DFT results

Mn2ZnC [P63/mmc], neutral Mn-on-Zn antisite, 32-atom cell, from the pure elements by HSE (remark: doubtful: it includes the strain energy of another functional's geometry) => defect formation energy 0.38 eV
(0 0 1)-oriented Ti6Ru5Ir surface [Immm, no. 71], slab thickness = 19.4 Å by GGA-PBEsol => work function 4.53 eV
(1 1 0)-oriented Heusler HfNi2Sn surface, slab thickness = 11.0 Å by HSE (remark: doubtful: it includes the strain energy of another functional's geometry) => surface energy 1.74 J/m²
SrAgIn2Sn [I4mm, no. 107], neutral tin-on-indium antisite (Sn_In), supercell of 25 atoms by r²SCAN => density of states within about 0.4 eV of the Fermi level 0.245 states/eV per atom
Ba4Mg4Ag4AlGa3 [R3m, no. 160] by r²SCAN => volume 28.7 Å³ per atom
Nb3S4 [P63/m], Sb substituting for Nb, 1 in 12 by r²SCAN => substitution energy 4.29 eV
NaYCoWO6 [P21, no. 4], neutral yttrium-on-sodium antisite (Y_Na), 40-atom supercell, referenced to the pure elements by r2SCAN+rVV10 (remark: doubtful: it includes the strain energy of another functional's geometry) => defect formation energy -2.54 eV
Fe3Ni8 [C2/m, no. 12] by HSE => net moment 1.43 μB per atom
La2PdCuO6, (11-20) thin film, approximately 8 Å thick by PBEsol+U (remark: doubtful) => work function 5.75 eV
Pd4NiCuSn2 [Pmmm, no. 47], neutral palladium-on-tin antisite (Pd_Sn), 32-atom supercell, referenced to the pure elements by vdW-DF2 (remark: doubtful: it includes the strain energy of another functional's geometry) => defect formation energy -0.37 eV
Ba2Sc2CuAgSe6 [Pm, no. 6] by r²SCAN => volume 25.7 Å³ per atom
(1 0 0)-oriented Fe2Co2Ni surface [I4mm, no. 107], slab thickness = 3.7 Å by r²SCAN => density of states within about 0.2 eV of the Fermi level 0.664 states/eV per atom, spin polarisation near the Fermi level -60.08 %, largest spin moment on one atom 3.091 μB
CoNi2Al4 [R-3m, no. 166] by GGA-PBEsol => density of states within about 0.2 eV of the Fermi level 0.275 states/eV per atom, shear modulus (Hill average) 102.1 GPa, Young's modulus (Hill average) 250.6 GPa, elastic constant C11 294.1 GPa, elastic constant C12 94.09 GPa, elastic constant C13 77.63 GPa
(0 0 1)-oriented pyrite-type platinum(IV) oxide surface, slab thickness = 12.3 Å by r²SCAN (remark: doubtful: the gap is so narrow that the bands may be crossed or inverted) => computed smallest direct gap 0.301 eV
InGa3N4 [Pmm2, no. 25], phosphorus substitutional on nitrogen (P_N) (next to 2 Ga and 2 In), site fraction 1/16 by r2SCAN+D4 => computed widest gap near the Fermi level 0.826 eV, computed gap between filled and empty levels 0.826 eV [expt.: InGa3N4 (alloy, P63mc): band gap 2.55 eV (film, 105 nm, 295 K, optical transmission)]
Ga7NP3As3 [Cm], Sb substituting for P (site 2 of 3), 1 in 9 by GGA-PBEsol => computed gap between filled and empty levels 0.000 eV